We ran HSE06 hybrid DFT on HfSiC2 in R3m (+2.25% uniaxial strain along [0001]) and found that its calculated direct band gap is 1.628 eV and its median photon energy hν for optical transitions is 5.388 eV.
When ordered In0.5Ga0.5P in P3m1 (+1.5% biaxial strain in the (0001) plane, other dimensions held) is calculated with AM05, the electron effective mass is 0.08 m_e. Experiment gives In0.5Ga0.5P (alloy, F-43m) an electron mass of 0.092 m_e (film, optically detected cyclotron resonance).
When CN in F-43m is calculated with r2SCAN meta-GGA, the volume per atom is 6.3 Å³ per atom.
We ran DFT-LDA on LiPbCoH6 (lithium lead cobalt hydride) in P3m1 (remark: doubtful) and found that its hole conductivity effective mass (directional harmonic mean) is 2.196 m_e.